DFT results

compound, symmetry, system, theory, calculated band gap [eV], experimental value
ScInN2, P4/mmm, uniaxial strain ε = +2.4% along [110], GW (G₀W₀@PBE), 0.69, -
cubic KCdF3, Pm-3m, at 3 GPa, PBE0@PBE, 5.86, -
In2GeSiO7, Cm, "(001) biaxial strain, ε = -3%", HSE06@PBE, 4.25, -
Ni4Hg3Sn3, P2/m, -, r²SCAN, 0.00, -
Ga2Al2P3As, Pm, "(100) biaxial strain, ε = +3.6%", GGA-PBEsol, 0.78, -
LiCuO2, P3m1, -, GGA-PBE, 0.00, -
Na3HI2, P4/mmm, -, PBE+D3(BJ), 3.72, -
B1 MgO, -, "(001) biaxial strain, ε = -2.4%", GGA-PBE, 4.73, unstrained MgO (Fm-3m): band gap = 7.8 eV
Sb4S3Te3, C2/m, -, r²SCAN, 0.00, -
Pt3Al7, Im-3m, in the Pt3Ga7 lattice, GGA-PBEsol, 0.00, -
HfZr4S5Se5, P3m1, -, HSE06, 0.83, -
CsSnI2Br perovskite, P4/mmm, -, r2SCAN+D3(BJ), 0.36, CsSnI2Br (phase not stated): optical gap = 1.37 eV (Tauc plot)
Ga5As4Sb, Cm, +3% uniaxial strain along [010], PBE+D3, 0.21, -
Al4SbAs2P, P-42m, -, mBJ, 1.32, -
AgAlO2, R3m, -, HSE06@PBE, 2.34, "AgAlO2 (orthorhombic β, Pna21): band gap = 2.95 eV"
Ga4S3Se3, P2/m, -, vdW-DF, 0.00, -